Calculated properties

MoTe2 (P-6m2) / r²SCAN+rVV10 / calculated minimum direct band gap: 1.07 eV / calculated E_gap with SO coupling: 0.92 eV; vs expt.: MoTe2 (P63/mmc): band gap = 1.04 eV (unstrained, layered flake in photodetector); MoTe2 (P63/mmc): smallest direct gap = 1.03 eV (room-temperature photoluminescence)
alpha-LiGaO2 / r²SCAN / calculated minimum direct band gap: 5.08 eV; vs expt.: LiGaO2 (Pna21): band gap = 5.6 eV (powder, optical band gap)
Tl3NbSe4 (I-43m) / r²SCAN+rVV10 / calculated minimum direct band gap: 2.18 eV / calculated E_gap with SO coupling: 1.91 eV
CuIrF6 (P-1) / r²SCAN / calculated minimum direct band gap: 0.35 eV
NaAlP2S6 (Fdd2) / r²SCAN / calculated minimum direct band gap: 3.09 eV
BaMg2Al2N4 (Cm) / r²SCAN / calculated minimum direct band gap: 2.88 eV
LuY7O12 (I212121) / r²SCAN / calculated minimum direct band gap: 4.56 eV
MoO2F2 (Cmcm) / r²SCAN+rVV10 / calculated minimum direct band gap: 4.31 eV
VF5 (Pnma) / r²SCAN+rVV10 / calculated minimum direct band gap: 3.30 eV
Ag6VF12 (R-3) / r²SCAN / calculated minimum direct band gap: 0.14 eV
SrBiO(AsO4) (P-1) / r²SCAN / calculated minimum direct band gap: 3.86 eV / calculated E_gap with SO coupling: 3.56 eV
KYb(CO3)2 (C2/c) / r²SCAN / calculated minimum direct band gap: 0.65 eV / calculated E_gap with SO coupling: 0.53 eV